BaSrCoNiO6 [F-43m]; GGA-PBEsol; ΔEf -1.67 eV/atom
MgCdSSe [#156], (0001) in-plane biaxial strain of -1.5%, no out-of-plane cell relaxation; GGA-PBEsol; energy relative to the unstrained structure 4.911 meV per atom; average in-plane stress (tensile positive) -1.955 GPa
CaSnN2 [#122]; r²SCAN; unit-cell edge length a 5.647 Å; lattice parameter c 7.919 Å; density ρ 4.914 g/cm3; mean nearest-neighbour (NN) spacing 2.155 Å
Zn3Pt6CoNi2 [#12]; GGA-PBEsol (remark: doubtful); total magnetic moment per atom 0.32 μ_B/atom
Ca2RhPdGa [Imm2]; GAM; ΔEf -0.47 eV/atom
BaAgAuF6 [#5], applied [001]–[010] shear of +4.5%; GGA-PBEsol (remark: without LO-TO splitting); highest optical phonon frequency at Γ 588 cm⁻¹
Cd5Cu [#47]; r²SCAN; electronic DOS in a window of about ±0.2 eV centered on the Fermi energy 0.276 states/eV per atom; intraband plasma frequency ωp (isotropic average) 9.139 eV; direction-averaged ρλ 8.942 10⁻¹⁶ Ω m²
thortveitite-type Co2As2O7, under an applied pressure of 15 GPa; vdW-DF2 (remark: doubtful: the cell isn't fully relaxed); total magnetic moment per atom 0.55 μ_B/atom
scheelite SrWO4 [I41/a]; PET-OMat-S (machine-learned potential); average lattice thermal conductivity at 300 K 2.000 W/mK; κL (⊥ c, 300 K) 2.095 W/mK; lattice thermal conductivity parallel to c (300 K) 1.812 W/mK; directionally averaged lattice thermal conductivity at 300 K without isotope scattering 2.011 W/mK; vs experimental value: thermal conductivity 3 W/(m K) (single crystal, 298 K), thermal conductivity 3.133 W/(m K) (in the basal plane, 303.15 K, laser flash diffusivity with DSC specific heat), thermal conductivity 2.948 W/(m K) (along c, 303.15 K, laser flash diffusivity with DSC specific heat)
SrRuIrSe6 [#149]; r²SCAN (remark: without LO-TO splitting); highest optical phonon frequency at Γ 219 cm⁻¹
Cd2HfO4 [#12], (001) in-plane biaxial strain of +2.25%, no out-of-plane cell relaxation; PET-MAD-S 1.6 (machine-learned potential); frequency of the lowest Γ-point optical mode (negative values denote imaginary frequencies) 56.45 cm⁻¹
ZrSi2Ge [#139]; r2SCAN+rVV10; ΔEf -0.14 eV/atom
ordered AlAs0.8Sb0.2 [#82]; GGA-PBEsol; direction-averaged hole mass mh (harmonic mean) 0.223 m_e; Hill shear modulus 36.96 GPa; VRH Young's modulus 93.82 GPa; elastic stiffness coefficient c11 109.4 GPa; elastic stiffness coefficient c12 42.79 GPa
Mg2LaZnP3 [#194]; r2SCAN+SOC; volume 22.7 Å³/atom
LaYV2O8 [I-4], -1% biaxial strain in the (100) plane; r²SCAN; volume 12.5 Å³/atom
AlLa2Y [#123], at the lattice parameters of MgLa2Y; GGA-PBEsol; electronic DOS in a window of about ±0.2 eV centered on the Fermi energy 1.506 states/eV per atom; avg. Fermi velocity vF 2.603 10⁵ m/s
ordered Al0.5Ga0.5O [#44]; r2SCANh (remark: doubtful: it includes the strain energy of another functional's geometry); energy relative to the composition-weighted average of GaO and AlO in their Immm forms -56.02 meV per atom
IrRh [#166]; LDA; product of resistivity and electron mean free path in the ab plane 3.453 10⁻¹⁶ Ω m²; c-axis resistivity–mean free path product 3.777 10⁻¹⁶ Ω m²
NiAsS [#31]; SevenNet-l3i5 (machine-learned potential); Hill shear modulus 32.86 GPa; VRH Young's modulus 88.52 GPa; ν (Hill average) 0.347; longitudinal wave speed cL in a polycrystal 4.937 km/s; transverse acoustic velocity vT in polycrystalline form 2.389 km/s; Debye temperature from elastic constants 317.7 K
AuGeAs2 [#12], biaxially strained by +0.75% in the (010) plane; GGA-PBEsol; longest Ge–neighbour distance in the first coordination sphere 2.792 Å; out-of-plane strain normal to (010) -0.807 %
Ba2N2F [#15]; r²SCAN (remark: without LO-TO splitting); highest optical phonon frequency at Γ 1314 cm⁻¹
Ag6AsPS8 [#6], -2.4% strain along [100], no Poisson relaxation; DD-PBE0; calculated energy gap 1.82 eV
Ti2InN [#12]; SG4; volume 14.1 Å³/atom
W2Zr2S7Se [#156]; GFN1-xTB (tight binding) (remark: doubtful: it relaxed to a cell whose proportions differ from the given one's by over 8%); elastic stiffness coefficient c33 77.35 GPa; elastic stiffness coefficient c44 8.75 GPa; ν (Hill average) 0.317
MoBr3 [#12], at the lattice parameters of MoCl3; LC-ωPBE; calculated energy gap 8.26 eV
V3S5Se [#156]; rVV10; elastic stiffness coefficient c13 14.79 GPa; elastic stiffness coefficient c33 47.16 GPa; elastic stiffness coefficient c44 11.19 GPa; maximum local spin moment 0.803 Bohr magnetons; ν (Hill average) 0.266
CsNO2 [#44]; rVV10; volume 24.5 Å³/atom
W3Rh [Immm]; GGA-PBEsol; frequency of the lowest Γ-point optical mode (negative values denote imaginary frequencies) 101.0 cm⁻¹
BeHg3S4 [#121], (001) in-plane biaxial strain of +1%, no out-of-plane cell relaxation; PET-OMAD-S (machine-learned potential) (remark: without LO-TO splitting); highest optical phonon frequency at Γ 482 cm⁻¹
YAg5 [#216]; HISS; calculated energy gap 0.00 eV
MoPd2Ir [#63]; r²SCAN; volume 14.7 Å³/atom
YHfTiIr2 [#22]; rMS-RPBEl; volume 20.4 Å³/atom